DFT results

Within GGA-PBE, AgCuN (space group #194) is found to have a calculated E_gap of 0.00 eV. A 2D sheet of TaMo3SeTe7 was studied in PBE+D3(BJ), where its formation energy equals -0.23 eV per atom. Within GGA-PBE, HgZn3S3Se (space group P3m1) is found to have a formation energy of -0.60 eV per atom. K2CrO3 (space group Cmce) was studied in PBE+U, where its formation energy equals -2.00 eV per atom. CaPd2As2 (space group #139) (biaxial ε∥ = +1%, (001) plane) was studied in LDA, where its calculated E_gap equals 0.00 eV. In the lab, unstrained CaPd2As2 (ThCr2Si2 type, collapsed tetragonal, I4/mmm) shows a band gap of 0 eV (a metal, no gap). Pb4SSeTe2 (space group P2/m) (+1.8% shear strain between [100] and [010]) was studied in GGA-PBE, where its mean nearest-neighbor separation equals 3.102 Å, its distance from tellurium to the closest atom in its first coordination shell equals 3.227 Å and its largest Te–ligand distance in the first coordination shell equals 3.288 Å. TlSbO2 (space group #99) was studied in GGA-PBE, where its conduction-band effective mass equals 0.31 mₑ. Within GGA-PBE, GeWO5 (space group I4mm) (on the lattice of SnWO5) is found to have a mean nearest-neighbor separation of 1.910 Å and a Ge-site bond length averaged over the 5 nearest neighbours of 1.949 Å. Within MS2, Be2GaN2Cl (space group #187) is found to have a conduction-band effective mass of 0.69 mₑ. Within AM05, Sn5STe4 (space group #139) is found to have a G_Hill of 28.64 GPa, a Hill Young's modulus EH of 72.02 GPa, a C11 of 82.92 GPa, a C12 of 55.31 GPa, a C13 of 7.70 GPa and a C33 of 138.0 GPa. ZrAs2 (space group Pnma) was studied in GGA-PBEsol, where its density of electronic states g(E) within roughly 0.4 eV on either side of the Fermi level equals 0.191 states/eV per atom. CaAgMnF6 (space group #15) was studied in PBE+U, where its unit-cell parameter a equals 5.809 Å, its b equals 9.735 Å, its lattice parameter c equals 9.577 Å and its ∠(a, c) of the conventional cell equals 92.70 degrees. InGaP2 (space group #156) (under uniaxial strain of +3% in the [11-20] direction, other dimensions fixed) was studied in GW (G₀W₀@PBE), where its calculated E_gap equals 1.11 eV. Experimentally, unstrained InGaP2 (alloy, F-43m) has a band gap of 1.9 eV (295 K). B2 PtAl (space group #221) was studied in rev-vdW-DF2, where its B0 equals 192 GPa. A 2D sheet of BiSbTe3 (strained +1.5% along both in-plane axes) was studied in LDA, where its VBM depth below vacuum equals 5.36 eV. Within LDA, ZrTi2Pb2Sn2 (space group #69) (remark: doubtful: it relaxed to a cell whose proportions differ from the given one's by over 8%) is found to have a mean atomic volume of 20.9 Å³ per atom. Within MACE-MPA-0 (machine-learned potential), CdZn2O3 (space group #186) is found to have a G_Hill of 29.64 GPa, a Hill Young's modulus EH of 81.64 GPa, a C11 of 148.7 GPa, a C12 of 86.99 GPa, a C13 of 85.59 GPa and a C33 of 187.9 GPa. Within GGA-PBEsol, NaLiTa2S6 (space group #155) (pressurized to 15 GPa) is found to have a mean atomic volume of 17.1 Å³ per atom. InGa3Te2Se2 (space group #156) was studied in PET-OMat-S+D3(BJ) (machine-learned potential), where its formation energy equals -0.38 eV per atom. Within GGA-PBEsol, cubic gallium(III) antimonide (biaxial ε∥ = -2%, (001) plane) is found to have a total energy per atom referenced to zero strain of 6.784 meV/atom and an average in-plane stress (σxx + σyy)/2 (tensile > 0) of -1.851 GPa. Within GGA-PBE, YInN2 (space group #129) (+0.8% strain applied along the [110] axis) is found to have a calculated Eg (direct) of 0.806 eV. VSnS3Se (space group #156) (strained +3.6% in shear between [11-20] and [1-100]) was studied in r²SCAN, where its magnetization M equals 0.17 μB/atom. In4Ga3AlN8 (space group P-4) was studied in GGA-PBEsol, where its orientationally averaged effective hole mass (harmonic average) equals 0.203 mₑ. Within GGA-PBEsol, LaYSc2O6 (space group #164) (strained +5.4% in shear between [11-20] and [0001]) is found to have a mean nearest-neighbor separation of 2.097 Å, a distance from oxygen to the closest atom in its first coordination shell of 2.011 Å and a largest O–ligand distance in the first coordination shell of 2.107 Å. Within SevenNet-l3i5 (machine-learned potential), Zr10AlPb6Sn (space group #162) is found to have a mean atomic volume of 23.0 Å³ per atom. WFePtNi (space group #99) was studied in GGA-PBE, where its density equals 14.99 g/cm3, its mean nearest-neighbor separation equals 2.610 Å, its unit-cell parameter a equals 2.701 Å, its lattice parameter c equals 7.491 Å and its W-site bond length averaged over the 12 nearest neighbours equals 2.715 Å. PbTi2SiO8 (space group #156) (pressurized to 1 GPa) was studied in LDA (remark: doubtful), where its orientationally averaged effective hole mass (harmonic average) equals 1.899 mₑ. Within GGA-PBEsol, GeSi15 (space group #38) is found to have a unit-cell parameter a of 3.861 Å, a b of 7.722 Å, a lattice parameter c of 21.77 Å, a density of 2.527 g/cm3 and a mean nearest-neighbor separation of 2.357 Å. Within GGA-PBE, beta-Ca3Al2N4 (-2% strain applied along the [001] axis) is found to have a calculated E_gap of 2.44 eV. Within PBE+U, Gd3Co6Sn5 (space group #71) is found to have a magnetization M of 1.25 μB/atom. Within GGA-PBE, Fe3Co2Ni (space group #10) is found to have a unit-cell parameter a of 6.253 Å, a b of 2.830 Å, a lattice parameter c of 8.061 Å, a density of 8.291 g/cm3, a mean nearest-neighbor separation of 2.444 Å and a ∠(a, c) of the conventional cell of 104.9 degrees. Within MACE-MPA-0 (machine-learned potential), LaTiSO6 (space group #149) is found to have a G_Hill of 56.99 GPa, a Hill Young's modulus EH of 151.8 GPa, a C11 of 230.3 GPa, a C12 of 106.8 GPa, a C13 of 104.1 GPa and a C33 of 262.3 GPa.